Simulation summary

PBEsol gives Li3TaNb2Co3Al3 (P1) a polycrystalline transverse sound velocity of 3.476 km/s and a Debye temperature derived from elastic moduli of 484.7 K. r²SCAN gives CsBH2F2 (Imm2) an average volume per atom of 17 Å^3/atom. MS1 gives NaMoGa2F6 (Fm-3m) a CBM effective mass of 0.55 m_0. PBEsol gives YHf2N3 (I4/mmm) an electronic density of states near the Fermi level (within about 0.2 eV) of 0.236 states/eV per atom. r2SCAN+SOC predicts that NbTi3P2 (I4mm) (remark: doubtful: the average over energy may be far from the value at the Fermi level itself, and can even change the other way) has an electronic density of states near the Fermi level (within about 0.2 eV) of 0.571 states/eV per atom. GW (G₀W₀@PBE) gives M-carbon (C) (C2/m) a calculated electronic band gap of 4.9 eV. In experiments on C (phase not stated), the band gap is 5.47 eV (indirect). HSE06 gives Ba2YAgO4 (P4/mmm) (at 5 GPa) a calculated electronic band gap of 3.1 eV. PET-OMat-S (machine-learned potential) gives Sc4SnC2Se (P-6m2) a wavenumber of the lowest-lying optical phonon at the Brillouin zone centre (negative if imaginary) of 61.95 cm-1. r2SCAN+rVV10 gives YCoGa5 (P4/mmm) an electronic density of states near the Fermi level (within about 0.2 eV) of 0.245 states/eV per atom. non-SCC DFTB (tight binding) predicts that SiO2 (P6322) (uniaxially strained by -2% along [1-100]) has an average volume per atom of 14 Å^3/atom. Experimentally, unstrained SiO2 (P3121) has a volume of 12.62 Å³/atom (diffraction). SevenNet-l3i5 (machine-learned potential) predicts that NdGa2Sb (P4/mmm) has a G_H of 16.67 GPa, a Hill-averaged Young's modulus of 45.34 GPa, a second-order elastic constant C11 of 73.45 GPa, a second-order elastic constant C12 of 50.73 GPa, a second-order elastic constant C13 of 43.53 GPa and a second-order elastic constant C33 of 66.42 GPa. rVV10 predicts that C6H12N3OP (R3m) (under an applied pressure of 2 GPa) has a CBM effective mass of 0.98 m_0. PBEsol predicts that ordered MgS0.25Se0.75 (Pmm2) has an E_f of -1.3 eV/atom. LDA predicts that PbMoF6 (Fm-3m) has a net spin moment of 0.2 μB/atom. r²SCAN predicts that BeHgZn2Te4 (R3m) has a harmonic mean of the directional hole effective masses of 0.247 m_0. PET-OMat-S (machine-learned potential) gives TiBi2FeO6 (R-3) a second-order elastic constant C44 of 47.04 GPa, a ν_H of 0.316, a polycrystalline longitudinal elastic wave velocity v_l of 4.447 km/s, a polycrystalline transverse sound velocity of 2.306 km/s and a Debye temperature derived from elastic moduli of 326.5 K. G0W0+BSE gives ordered Ba0.25Sr0.75O2 (Fmmm) a lowest direct exciton binding energy of 1.904 eV and a n(589 nm) with excitonic effects of 1.721. mTASK predicts that Ga2SbPAs2 (P3m1) has an electronic density of states near the Fermi level (within about 0.4 eV) of 0.233 states/eV per atom. PBEsol gives AgCd2AlS4 (Ama2) a CBM effective mass of 0.16 m_0. PET-OMat-S (machine-learned potential) predicts that SrCuNiP2 (C2) has a G_H of 58.74 GPa, a Hill-averaged Young's modulus of 144.2 GPa, a maximum phonon frequency at Γ (simulation cell) of 318.8 cm-1, an energy relative to the ordered I-4m2 structure of -7.250 meV/atom, a ν_H of 0.227 and a polycrystalline longitudinal elastic wave velocity v_l of 5.439 km/s. AM05 predicts that BaMn2As2O (P4/mmm) (++− spin pattern) has an electronic density of states near the Fermi level (within about 0.4 eV) of 0.596 states/eV per atom, a degree of spin polarisation around E_F of -9.06 %, a largest on-site spin moment of 2.756 Bohr magnetons and an E − E(FM start) of 14.53 meV per Mn atom. BLYP predicts that AlHfTaO6 (P42nm) (lattice fixed to that of AlGeTaO6) has a calculated E_g^dir of 2.954 eV. r2SCAN+D3(BJ)-ATM gives Zr3AlN (Cmcm) ((010) plane strained biaxially by -0.8%) an electronic density of states near the Fermi level (within about 0.2 eV) of 0.538 states/eV per atom. PBEsol predicts that KLaHf2O6 (P4/mmm) has a G_H of 97.54 GPa, a Hill-averaged Young's modulus of 247.7 GPa, a second-order elastic constant C11 of 345.9 GPa, a second-order elastic constant C12 of 71.28 GPa and a second-order elastic constant C13 of 101.3 GPa. HSE06+D3(BJ) gives C2H6N4Se2 (P21/c) ((001) plane strained biaxially by +1.5%) an average volume per atom of 11 Å^3/atom. PBEsol+SOC gives inverse Heusler Mn2CoAl (sheared by +1.8% between the [110] and [001] axes) (remark: doubtful) a net spin moment of 0.5 μB/atom. Experiment gives unstrained Mn2CoAl (F-43m) a saturation moment per atom of 0.4875 μB (polycrystal, 5 K, SQUID). HSE06 predicts that Hf2NbGa (Cmcm) has a calculated electronic band gap of 0.0 eV. GW (G₀W₀@r2SCAN) predicts that ordered HTa0.5Nb0.5O3 (R3) has a calculated electronic band gap of 3.5 eV. HSE06 gives GaAl4BAs6 (P3m1) a calculated E_g^dir of 0.911 eV. LDA gives Pb3O4 (Pbam) a CBM effective mass of 0.47 m_0. PET-OMat-S (machine-learned potential) predicts that FePdSe4 (P-1) has an E_f of -0.3 eV/atom. MS2 gives cubic Pb2ScNbO6 (Fm-3m) an average volume per atom of 14 Å^3/atom.